Computed values

[PBEsol] VMoC (P3m1): basal-plane resistivity due to electron-phonon scattering at 300 K = 12.29 uOhm cm, ρc (phonon-limited, 300 K) = 9.257 uOhm cm, e-ph coupling constant = 0.293, electron mean free path λ (300 K) = 8.971 nm
[GFN1-xTB (tight binding)] B3 aluminium arsenide, -1% uniaxial deformation along [111]: mean atomic volume = 22 Å^3/atom; vs experiment: unstrained AlAs (F-43m): volume 22.67 Å³/atom (diffraction)